In experiments on ThSi (Pnma), the volume is 24.08 Å³/atom (diffraction). We ran r²SCAN0 on FeB-type thorium monosilicide and found that its volume is 24 Å³ per atom.
Experimentally, Ti5Ge3 (P63/mcm) has a volume of 16.06 Å³/atom (diffraction). When Ti5Ge3 (P63/mcm) is calculated with r²SCAN0, the volume is 16 Å³ per atom.
In experiments on PtHg2 (P4/mmm), the volume is 21.33 Å³/atom (diffraction). When PtHg2 (P4/mmm) is calculated with RPBE, the volume is 24 Å³ per atom.
In the lab, LiNiPO4 (Pnma) shows a volume of 9.81 Å³/atom (diffraction). We ran DFT (PBE) on olivine lithium nickel phosphate and found that its volume is 10 Å³ per atom.
When LuN (Fm-3m) is measured, the volume is 13.53 Å³/atom (diffraction). When B1 lutetium mononitride is calculated with DFT (r2SCAN), the volume is 13 Å³ per atom.
Experiment gives CuSO4·5H2O (P-1) a volume of 8.72 Å³/atom (diffraction). We ran B3LYP on chalcanthite (CuSO4·5H2O) and found that its volume is 9 Å³ per atom.
When MnB2 (P6/mmm) is measured, the volume is 7.92 Å³/atom (diffraction). We ran BLYP on AlB2-type manganese diboride and found that its volume is 8 Å³ per atom.
When NiWO4 (P2/c) is measured, the volume is 10.65 Å³/atom (diffraction). When wolframite nickel(II) tungstate is calculated with MS2, the volume is 11 Å³ per atom.